## AcIrH6 (R-3m), Zr substituting for Ac, 1 in 4
r2SCAN meta-GGA results
calculated widest gap near the Fermi level: 1.731 eV
calculated gap between filled and empty levels: 0.104 eV

## InGa$_2$Te$_3$ (Cm, No. 8), freestanding sheet, 2-layer slab
HSEsol+SOC results
electron affinity: 3.55 eV

## Ta$_5$As$_2$P$_3$ (P$\bar{6}$m2, No. 187)
r2SCAN meta-GGA results
lattice constant a: 3.351 Å
lattice constant c: 16.86 Å

## (11$\bar{2}$0)-oriented Ga$_4$BAs$_3$Sb$_2$ surface (R3m, No. 160), 8.0 Å slab
DFT (PBEsol) results
ionization energy: 4.74 eV

## Cd$_4$S$_3$Te (Pm, No. 6), neutral S$_\text{Te}$ defect, 32-atom simulation cell, with respect to the elemental phases
DFT (PBEsol) results
formation energy: -0.71 eV

## BaS2 (C2/c), (010) surface, 9.4 Å film
HSE06@PBE results
calculated band gap: 2.87 eV
experimental value: BaS2 (C2/c): band gap = 2.72 eV (nanostructure, diffuse reflectance)

## orthorhombic LaTaO$_4$, Te$_\text{Ta}$ defect, 25% Te doping
r²SCAN+D3(BJ) results
net spin moment of the cell: 1 μB
largest spin moment on one atom: 0.175 μB

## Cu$_3$Si (Pmmn, No. 59)
HSE06 hybrid DFT results
density of states within about 0.4 eV of the Fermi level: 0.215 states/eV per atom

## Ca$_2$IrRhSi$_2$ (P2$_1$/m, No. 11)
r2SCAN meta-GGA results
volume: 19.6 Å³ per atom

## MgHgO$_2$ (C2/c, No. 15)
DFT (PBEsol) results
lowest optical phonon at the zone centre (negative if imaginary): 44.52 cm⁻¹

## Pb$_6$S$_2$Se$_3$Te (C2/m, No. 12), P$_\text{S}$ defect, 25% P doping
HSE06 hybrid DFT results
calculated widest gap near the Fermi level: 0.696 eV
calculated gap between filled and empty levels: 0.000 eV

## MgCd$_4$Se$_2$Te$_3$ (Cm, No. 8)
r2SCAN meta-GGA results
formation energy: -0.74 eV per atom

## BaHfF$_6$ (Cmme, No. 67)
SCAN+rVV10 results
remark: doubtful: it includes the strain energy of another functional's geometry
formation energy: -4.25 eV per atom

## Cu2C3S3 (P-1)
r²SCAN+SOC results
density of states within about 0.4 eV of the Fermi level: 0.210 states/eV per atom

## Hf$_8$Zr$_2$C$_7$N (Pm, No. 6), middle pair
DFT (PBEsol) results
remark: doubtful
interaction energy of the pair (negative for attraction): 0.029 eV

## YPd$_6$Sb$_4$ (P$\bar{6}$m2, No. 187), neutral Xe$_\text{i}$ defect, 33-atom simulation cell, with respect to the elemental phases
PET-MAD-S 1.6 (machine-learned potential) results
formation energy: 5.78 eV